## YIr3 [C2/m], neutral H in an interstitial position (H_i), supercell size: 36 atoms
DFT-r2SCAN results
density of states within about 0.4 eV of the Fermi level: 0.802 states/eV per atom

## gamma-GaSe [R3m], substitutional In impurity at the Ga site (InGa) (site 2 of 2), 1 out of 14
r2SCAN+rVV10+SOC results
calculated widest gap near the Fermi level: 1.343 eV
calculated gap between filled and empty levels: 1.343 eV
measured: undoped GaSe (R3m): band gap 2.01 eV (295 K, photoluminescence peak)

## PtPd6Ag [Fm-3m], Fe substituting for Pd, 1 in 24
vdW-DF-C09 results
spin polarisation near the Fermi level: -5.69 %
largest spin moment on one atom: 3.316 μB

## MgIn2HfO6 [R3], neutral In antisite on the Hf site (InHf), supercell size: 40 atoms
optB86b-vdW results
net spin moment of the cell: 0.992 μB
largest spin moment on one atom: 0.100 μB

## ScAgTe2O8 (1 0 0) surface [Cmmm], slab thickness = 10.1 Å
HLE16 results
work function: 8.50 eV

## LiPrGe [P-62m]
DFT-PBEsol results
volume: 21.2 Å³/atom

## AlAsSiS [P3m1], 2D sheet, layer number N = 1
rVV10 results
electron effective mass: 0.49 m_e

## BaAgBiSe3 [P21/m], (010) surface, 6.4 Å film
SCAN+rVV10 results
remark: doubtful: it includes the strain energy of another functional's geometry
surface energy: 0.65 J/m2

## Cu2HgSnS2Te2 [Fmm2], substitutional Cd impurity at the Hg site (CdHg), 1 out of 4
DFT-r2SCAN results
density of states within about 0.4 eV of the Fermi level: 0.145 states/eV per atom

## CdZn5S2Se4 [P3m1]
DFT (LDA) results
calculated widest gap near the Fermi level: 1.008 eV
calculated gap between filled and empty levels: 1.008 eV

## HfTiAg2 (1 1 0) surface [P4mm], slab thickness = 9.4 Å
DFT-PBEsol results
calculated band gap: 0.00 eV

## Ag2HgSiOTe3 [Cm]
DFT-HSE06 results
formation energy: -0.44 eV/atom

## Sr2CaV2O8 [Cm]
DFT-r2SCAN results
remark: doubtful
electron effective mass: 2.37 m_e

## InAl3P3As [Pmm2]
TASK results
calculated widest gap near the Fermi level: 2.305 eV
calculated gap between filled and empty levels: 2.305 eV

## Fe4PdNi7 [P-1]
PET-OMat-S (machine-learned potential) results
lowest optical phonon at the zone centre (negative if imaginary): 99.88 cm⁻¹

## CsAgF3 [I4/mcm]
DFT-PBEsol results
formation energy: -1.89 eV/atom